Lattice constant a: theory against experiment

### Er5Ni2In (I4/mcm)
| source | value | notes |
|---|---|---|
| PBE | 7.602 Å | calculated |
| experiment | 7.546 Å | polycrystal, powder XRD |

### Li2Se (Fm-3m)
| source | value | notes |
|---|---|---|
| LDA | 5.858 Å | calculated |
| experiment | 6.017 Å | antifluorite |
| experiment | 6.01 Å | cF12 |
| experiment | 6.002 Å | antifluorite |

### Tl2HgSnSe4 (I-42m)
| source | value | notes |
|---|---|---|
| HSE06 | 8.197 Å | calculated |
| r2SCAN | 8.148 Å | calculated |
| experiment | 8.041 Å | tetragonal |

### scheelite-type LaAsO4
| source | value | notes |
|---|---|---|
| HSE06 | 5.182 Å | calculated |
| r2SCAN | 5.19 Å | calculated |
| PBEsol | 5.173 Å | calculated |
| experiment | 5.169 Å | X-ray diffraction |

### KPt2S3 (R-3m)
| source | value | notes |
|---|---|---|
| r2SCAN | 7.089 Å | calculated |
| PBEsol | 7.075 Å | calculated |
| experiment | 7.01 Å | rhombohedral R-3m, hexagonal axes, single crystal, X-ray diffraction |

### MgCeCu2 (P63/mmc)
| source | value | notes |
|---|---|---|
| PBEsol | 4.555 Å | calculated |
| experiment | 4.657 Å | polycrystal, X-ray diffraction |

### MAX-phase Nb2GaC
| source | value | notes |
|---|---|---|
| PBE | 3.143 Å | calculated |
| PBEsol | 3.118 Å | calculated |
| r2SCAN | 3.138 Å | calculated |
| experiment | 3.13 Å | - |
| experiment | 3.131 Å | Cr2AlC type |

### B1 YP
| source | value | notes |
|---|---|---|
| PBE | 5.669 Å | calculated |
| r2SCAN | 5.681 Å | calculated |
| experiment | 5.661 Å | NaCl type |
| experiment | 5.652 Å | diffraction |